DFT results

## InGaSb2 (#156), (11-20) facet, thickness t = 8.9 Å
PW91 results
remark: doubtful: it includes the strain energy of another functional's geometry
E_surf: 0.30 J/m^2

## KSb2 (#12), (010) facet, thickness t = 8.4 Å
PBE+D3(BJ) results
VBM depth below vacuum: 3.90 eV

## InGa3Te4 (#97)
DFT (PBE) results
E_form: -0.27 eV atom⁻¹

## Y3AlN4 (#215), neutral missing nitrogen atom (VN), calculated in a cell of 32 atoms
DFT (r2SCAN) results
remark: doubtful
total spin moment per cell: 0.334 μ_B
largest on-site spin moment: 0.016 μ_B

## Ti4C3N (#221)
DFT (PBE) results
density of states within about 0.4 eV of the Fermi energy: 0.242 states/eV per atom

## Cu2O (Pn-3m), (111) surface, 7.3 Å film
DFT (PBEsol) results
VBM depth below vacuum: 4.91 eV
experiment: ionisation energy = 5.54 eV (cuprite, simple cubic, (111) face, 300 K, photoemission with 6 eV laser light)

## CdMnS2 (#160), (11-20) facet, thickness t = 4.1 Å
hybrid DFT (HSE06) results
remark: not the ground state
largest on-site spin moment: 4.468 μ_B

## YMn6SnGe5 (#187)
DFT (PBEsol) results
density of states within about 0.4 eV of the Fermi energy: 0.572 states/eV per atom
spin polarization ratio near the Fermi energy: 6.91 %
largest on-site spin moment: 2.045 μ_B